Simulation summary

Crystal  Symmetry  System  Method  Bulk modulus [GPa]  expt.
BaCdF4  R-3m  -  revPBE+D3(BJ)  66  -
MnFe₂Ni₉  Cmmm  -  PET-OMat-S (machine-learned potential)  173  -
La₂Ag₄MgCd  P4/mmm  -  PET-MAD-S 1.6 (machine-learned potential)  59  -
rock-salt SnTe  Fm-3m  -  TPSS  42  bulk modulus = 42 GPa (rock-salt)
Na4LiH5  I4/mmm  -  r²SCAN  26  -
hexagonal lithium antimonide  -  -  PET-OMat-S (machine-learned potential)  28  -
CsCl-type PdIn  -  -  GGA-PBEsol  138  -
ordered AlAs₀.₂Sb₀.₈  Imm2  -  SevenNet-0+D3(BJ) (machine-learned potential)  58  -
RuCu₂Al₆  I4/mmm  -  MACE-MPA-0 (machine-learned potential)  98  -
ordered Mg₀.₃₇₅Cd₀.₆₂₅O  P3m1  -  MACE-MPA-0 (machine-learned potential)  92  -
Ti₅HfCN₅  P3m1  -  PET-OMAD-S (machine-learned potential)  257  -
SiC (silicon carbide)  P3m1  -  GGA-PBEsol  210  SiC (β (cubic), F-43m): bulk modulus = 224 GPa
hexagonal WC  P-6m2  on the lattice of WN  GGA-PBEsol  449  unstrained WC (WC type, P-6m2): bulk modulus = 384 GPa
hcp Fe  P63/mmc  -  r²SCAN  324  Fe (Im-3m): bulk modulus = 172 GPa (polycrystal, 298 K)
calcite-type AlBO3  R-3c  -  PET-OMat-S (machine-learned potential)  200  bulk modulus = 207.2 GPa (synchrotron powder XRD in a diamond anvil cell at room temperature)
inverse perovskite lithium barium fluoride  -  -  GGA-PBEsol  80  bulk modulus = 75.9 GPa (powder, equation of state from high-pressure diffraction)